Computed values

In experiments on La (P63/mmc) at ambient pressure, the volume is 37.42 Å³/atom (diffraction). rSCAN gives La (Fm-3m) (under 8 GPa) a cell volume per atom of 28.8 Å³ per atom.

RPBE+D3 gives MgZnNBr (R3m) (under 1 GPa) an average electron effective mass of 0.16 m_0.

GGA-PBE predicts that SrMn2Si2 (P4mm) has a magnetic moment per atom of 0.88 μB per atom.

PBE+D3(BJ) gives Cu3Zn3OS5 (P3m1) (under 2 GPa) a theoretical band-gap energy of 0.00 eV.

mBJ gives KFeTe2 (potassium iron telluride) (C2/c) (+3% (010) biaxial strain) a magnetic moment per atom of 0.00 μB per atom.

GGA-PBE predicts that cubic BaTiO3 (Pm-3m) (+3% biaxial strain in the (001) plane) (remark: doubtful) has a harmonic average of the effective mass of holes over crystal directions of 1.233 m_0.

LDA (VWN) predicts that cubic MoC (Fm-3m) (on the lattice of NbC) has a DOS within ~0.2 eV of E_F of 0.695 states/eV per atom, an average electron speed at the Fermi level of 5.412 10⁵ m/s and a largest on-site spin moment of 0.000 μ_B.

GGA-PBE gives Pt2Ni2GeSi3 (Pm) a cell volume per atom of 14.1 Å³ per atom.

GGA-PBE predicts that intermetallic RuIr (P-6m2) (-3% (0001) biaxial strain) has a cell volume per atom of 13.5 Å³ per atom.

GGA-PBE predicts that HoMn2Co3As3 (holmium manganese cobalt arsenide) (Cmcm) has a lattice parameter a of 3.638 angstrom, a b-axis length of 12.26 angstrom and a lattice parameter c of 11.99 angstrom.

GGA-PBEsol predicts that wurtzite InAs (+1% (11-20) biaxial strain) has a relative change in the (11-20) interplanar spacing of -0.764 %.

r²SCAN predicts that Ca3PF3 (Pm-3m) has an average electron effective mass of 0.65 m_0.